Simulation summary

SnPt₂Se₆ [P3̄m1], +2% equibiaxial strain in (0001); r2SCAN+D3(BJ); unit cell dimension a 3.833 Å; cell parameter along the c axis 16.18 Å; density ρ 7.926 g/cc; average nearest-neighbor distance 2.596 Å; minimum first-shell distance around Se 2.534 Å; longest Se bond length in the first coordination shell 2.716 Å
TaWN2 [Imm2], +1.5% biaxial strain in the (001) plane; DFT-PBE; unit cell dimension a 2.968 Å; cell parameter along the b axis 5.863 Å; cell parameter along the c axis 4.997 Å; density ρ 15.00 g/cc; average nearest-neighbor distance 2.214 Å; minimum first-shell distance around Ta 2.232 Å
TiSiO₄ [F4̄3m], at 6 gigapascals; DFT-PBEsol; unit cell dimension a 7.785 Å; density ρ 1.970 g/cc; average nearest-neighbor distance 1.630 Å; minimum first-shell distance around Ti 1.768 Å; longest Ti bond length in the first coordination shell 1.768 Å; volumetric change -4.593 %
FePt₂Ni [P4/mmm]; DFT-PBEsol; unit cell dimension a 3.810 Å; cell parameter along the c axis 3.631 Å; density ρ 15.90 g/cc; average nearest-neighbor distance 2.632 Å [expt.: a = 3.871, c = 3.635 Å (ferronickelplatinum), density = 15.39 g/cm³ (ferronickelplatinum, calculated from X-ray cell)]
NaLaZr2O6 [Imm2]; DFT-r2SCAN; unit cell dimension a 5.809 Å; cell parameter along the b axis 8.095 Å; cell parameter along the c axis 5.752 Å; density ρ 5.407 g/cc; average nearest-neighbor distance 2.148 Å
La₅Co₂Al₂Sn [Cmcm]; DFT-PBE; unit cell dimension a 14.31 Å; cell parameter along the b axis 6.807 Å; cell parameter along the c axis 10.81 Å
ZrSn2Se6, sheet; DFT (LDA); unit cell dimension a 3.739 Å; cell parameter along the b axis 19.61 Å; average nearest-neighbor distance 2.665 Å; thickness between the outermost atoms 3.197 Å
HAlO₂, two-dimensional crystal; DFT-PBEsol; unit cell dimension a 2.890 Å; cell parameter along the b axis 3.674 Å; thickness between the outermost atoms 5.274 Å; longest O bond length in the first coordination shell 1.975 Å
AlBN₂ [P4̄m2], +1% equibiaxial strain in (110); DFT-PBEsol; unit cell dimension a 2.796 Å; cell parameter along the c axis 4.167 Å; density ρ 3.354 g/cc; average nearest-neighbor distance 1.698 Å; minimum first-shell distance around B 1.648 Å; longest B bond length in the first coordination shell 1.648 Å
AlBNAs [P6̄m2]; PBE+D3(BJ); unit cell dimension a 3.249 Å; cell parameter along the c axis 6.527 Å; density ρ 3.526 g/cc; average nearest-neighbor distance 1.876 Å
BiSbSe₃, two-dimensional crystal; DFT-PBEsol; unit cell dimension a 4.049 Å; average nearest-neighbor distance 2.844 Å; thickness between the outermost atoms 6.917 Å; minimum first-shell distance around Se 2.788 Å; longest Se bond length in the first coordination shell 3.047 Å
Al₆PAs₃Sb₂ [Cm]; DFT-PBE; unit cell dimension a 17.98 Å; cell parameter along the b axis 4.143 Å; cell parameter along the c axis 8.305 Å; density ρ 3.646 g/cc; average nearest-neighbor distance 2.489 Å; conventional-cell β 103.3 degrees
ordered Hf₀.₅Ti₀.₅O₂ [I4̄m2]; DFT-PBEsol; unit cell dimension a 3.885 Å; cell parameter along the c axis 10.04 Å; density ρ 6.364 g/cc; average nearest-neighbor distance 1.978 Å; minimum first-shell distance around Hf 2.017 Å; longest Hf bond length in the first coordination shell 2.142 Å [expt.: Hf0.5Ti0.5O2 (Pbcn): density = 7.21 g/cm³]
zinc-blende AlAs [F-43m]; DFT-PBE; unit cell dimension a 5.732 Å; density ρ 3.593 g/cc; average nearest-neighbor distance 2.482 Å; minimum first-shell distance around As 2.482 Å; longest As bond length in the first coordination shell 2.482 Å [expt.: a = 5.661 Å (zincblende, 298 K), density = 3.76 g/cm³ (cubic, 300 K)]
rutile SnO₂ [P4₂/mnm]; DFT-PBEsol; unit cell dimension a 4.769 Å; cell parameter along the c axis 3.212 Å; density ρ 6.851 g/cc; average nearest-neighbor distance 2.066 Å [expt.: a = 4.737, c = 3.186 Å (rutile, low temperature), density = 6.95 g/cm³ (298 K)]
Ba₂RuNbO₆ [P4/mmm], at 1.5 gigapascals; DFT-PBEsol; unit cell dimension a 5.682 Å; cell parameter along the c axis 4.001 Å; density ρ 7.259 g/cc; average nearest-neighbor distance 2.153 Å
Rb₃FeF₆ [I4/mmm]; DFT-PBEsol; unit cell dimension a 6.432 Å; cell parameter along the c axis 9.409 Å; density ρ 3.637 g/cc; average nearest-neighbor distance 2.167 Å
Ni₆GeSi₅ [Pmm2], -2.4% equibiaxial strain in (001); DFT-PBEsol; unit cell dimension a 2.950 Å; cell parameter along the b axis 3.187 Å; cell parameter along the c axis 14.33 Å; density ρ 6.966 g/cc; average nearest-neighbor distance 2.343 Å; minimum first-shell distance around Si 2.330 Å
AlB5P6 [Amm2], at 6 GPa; rev-vdW-DF2; unit cell dimension a 6.254 Å; cell parameter along the b axis 3.254 Å; cell parameter along the c axis 17.40 Å; density ρ 2.502 g/cc; average nearest-neighbor distance 1.870 Å; minimum first-shell distance around Al 2.119 Å
ordered In₀.₅Al₀.₅N [P3m1], +0.5% uniaxial deformation along [0001]; DFT-PBE; unit cell dimension a 3.337 Å; cell parameter along the c axis 16.52 Å; density ρ 5.308 g/cc; average nearest-neighbor distance 1.984 Å; minimum first-shell distance around Al 1.887 Å; longest Al bond length in the first coordination shell 2.007 Å
PbTeO3 [P21/m], -2% uniaxial strain along [010]; DFT-r2SCAN; unit cell dimension a 4.455 Å; cell parameter along the b axis 5.537 Å; cell parameter along the c axis 7.135 Å; density ρ 7.239 g/cc; average nearest-neighbor distance 1.999 Å; minimum first-shell distance around Pb 2.483 Å [expt.: unstrained PbTeO3 (matthiasweilite, triclinic, P-1): density = 7.314 g/cm³ (X-ray density)]
GeBi₂Te₄, two-dimensional crystal; DFT-PBEsol; unit cell dimension a 4.260 Å; average nearest-neighbor distance 2.998 Å; thickness between the outermost atoms 11.11 Å
AlGa3Sb4 [P3m1]; DFT-PBE; unit cell dimension a 4.388 Å; cell parameter along the c axis 14.44 Å; density ρ 4.988 g/cc; average nearest-neighbor distance 2.691 Å; minimum first-shell distance around Ga 2.691 Å; longest Ga bond length in the first coordination shell 2.701 Å
Eu₃Ag₈Sn₃ [Pnnm]; PBE+U; unit cell dimension a 9.816 Å; cell parameter along the b axis 14.31 Å; cell parameter along the c axis 4.796 Å
Er6Ni7Al16 [Fm-3m]; DFT-PBE; unit cell dimension a 12.37 Å
M'-LuTaO₄ [P2/c], +1% uniaxial deformation along [010]; DFT-PBEsol; unit cell dimension a 5.047 Å; cell parameter along the b axis 5.439 Å; cell parameter along the c axis 5.219 Å; density ρ 9.792 g/cc; average nearest-neighbor distance 1.971 Å; minimum first-shell distance around Lu 2.230 Å [expt.: LuTaO4 (M'-type fergusonite, P2/a, P2/c): a = 5.237, b = 5.424, c = 5.058 Å (ceramic, P2/a setting, powder XRD, on the paper's own axes); unstrained LuTaO4 (phase not stated): density = 9.75 g/cm³]
Zr₃N₂O₃ [Cmc2₁], +1% equibiaxial strain in (100); DFT-PBEsol; unit cell dimension a 3.917 Å; cell parameter along the b axis 10.80 Å; cell parameter along the c axis 10.84 Å; density ρ 5.065 g/cc; average nearest-neighbor distance 2.077 Å; minimum first-shell distance around O 2.058 Å
Mg₂CdHgTe₄ [Cm], +1.5% equibiaxial strain in (001); DFT-PBEsol; unit cell dimension a 15.42 Å; cell parameter along the b axis 4.664 Å; cell parameter along the c axis 7.783 Å; density ρ 5.277 g/cc; average nearest-neighbor distance 2.803 Å; minimum first-shell distance around Te 2.793 Å
kagome FeGe; DFT-PBE; unit cell dimension a 4.960 Å; cell parameter along the c axis 4.048 Å; density ρ 7.422 g/cc; average nearest-neighbor distance 2.479 Å [expt.: a = 4.993, c = 4.053 Å (B35 (CoSn-type) kagome, single crystal, 270 K, synchrotron single-crystal XRD)]
VTiCN [R3m], -2% uniaxial deformation along [11̄00]; DFT-PBEsol; unit cell dimension a 2.905 Å; cell parameter along the c axis 14.57 Å; density ρ 5.770 g/cc; average nearest-neighbor distance 2.051 Å; minimum first-shell distance around Ti 2.079 Å; longest Ti bond length in the first coordination shell 2.111 Å
ZrS₂, two-dimensional crystal; DFT-PBEsol; unit cell dimension a 3.633 Å; average nearest-neighbor distance 2.550 Å; thickness between the outermost atoms 2.899 Å; minimum first-shell distance around S 2.550 Å; longest S bond length in the first coordination shell 2.550 Å
CaMgCo₂Al₈ [Cmmm]; DFT-PBE; unit cell dimension a 7.944 Å; cell parameter along the b axis 14.20 Å; cell parameter along the c axis 3.794 Å; density ρ 3.089 g/cc; average nearest-neighbor distance 2.524 Å